First-principles data

1. CaAgAs [P63/mmc], uniaxial strain ε = +3% along [11-20]: DFT (PBEsol) atomic volume 22 Å3/atom; vs observed: unstrained CaAgAs (P-62m): volume = 21.32 Å³/atom (diffraction)
2. SrBiCuO3 [Cmcm]: PBE+D3(BJ) atomic volume 15 Å3/atom
3. sphalerite ZnTe: PET-MAD-S 1.6 (machine-learned potential) atomic volume 29 Å3/atom; vs observed: volume = 28.22 Å³/atom (diffraction)
4. Ga2Al2B3As7 [I-4m2], at 5 GPa: PET-OMat-S (machine-learned potential) atomic volume 18 Å3/atom
5. Cs2HgS2O6 [R-3m]: revPBE (remark: doubtful: it relaxed to a cell whose proportions differ from the given one's by over 8%) atomic volume 21 Å3/atom
6. NbTiSe3Te [P3m1]: rev-vdW-DF2 atomic volume 23 Å3/atom
7. Ga2B3N3P2 [Cm]: PET-MAD-S 1.6 (machine-learned potential) atomic volume 10 Å3/atom
8. brookite TiO2, under biaxial strain of -0.8% in the (010) plane: Buckingham (force field) atomic volume 11 Å3/atom; vs observed: unstrained TiO2 (Pbca): volume = 10.72 Å³/atom (diffraction)
9. Bi3Sb2Te5 [R-3m]: DFT (PBEsol) atomic volume 31 Å3/atom
10. BaPbZr2O6 [Pmm2]: PET-OMat-S (machine-learned potential) atomic volume 15 Å3/atom
11. BAlP2 [P-4m2]: PET-MAD-S 1.6 (machine-learned potential) atomic volume 16 Å3/atom
12. LiYPCl [R3m], under biaxial strain of +2.25% in the (0001) plane: PBE+D3(BJ) atomic volume 22 Å3/atom